* Ba2TiSbS6 in P-3m1: LDA electronic density of states near the Fermi level (within about 0.2 eV) 0.163 states/eV per atom
* gallium(III) phosphide (GaP), (001) biaxial strain, ε∥ = -3%, ε⊥ = 0: PBE energy difference ΔE with respect to the unstrained lattice 23.16 meV per atom, average in-plane normal stress (+ tensile, − compressive) -6.143 GPa
* EuNi2Ge2 in I4/mmm, [110] axis strained by -1.5%, remaining dimensions unchanged: PBE average distance from each atom to its closest neighbor 2.530 Å, shortest center-to-vertex distance in the Eu coordination polyhedron 3.173 Å, distance from europium to the furthest atom in its first coordination sphere 3.245 Å
* Pt3Cu5 in P2/m: PBE ⟨d⟩ from the Pt site to its 12 NNs 2.679 Å
* Ti6GaSn in P-6m2: PBEsol ΔHf -0.34 eV per atom
* La2CoTi3O10 in I-4m2: PBE+U highest spin moment of any atom 2.750 μB
* BaNiOSe in Cmcm: PBE ΔHf -1.36 eV per atom
* Fe2PtNi5 in Pmmm, (100) biaxial strain, ε∥ = -3.6%, ε⊥ = 0: PBEsol (remark: doubtful) energy difference ΔE with respect to the unstrained lattice 52.55 meV per atom
* PbBi2ZrO6 in R32: MACE-MPA-0 (machine-learned potential) mean atomic volume 16.7 Å³ per atom
* AgAuTe in Cmcm, -3% uniaxial strain parallel to [001]: PET-OMat-S+D3(BJ) (machine-learned potential) (remark: doubtful: it relaxed to a cell whose proportions differ from the given one's by over 8%) energy difference ΔE with respect to the unstrained lattice 0.692 meV per atom, σ (uniaxial, tension positive) -0.360 GPa
* GeSi2O6 in C222, biaxially strained by +1% in the (010) plane: rigid-ion Morse (force field) energy difference ΔE with respect to the unstrained lattice 1.676 meV per atom, average in-plane normal stress (+ tensile, − compressive) 1.808 GPa
* PtBi2 in I4/mmm: optB88-vdW mean atomic volume 26.8 Å³ per atom [experiment: PtBi2 (Pa-3): volume 25.08 Å³/atom (diffraction)]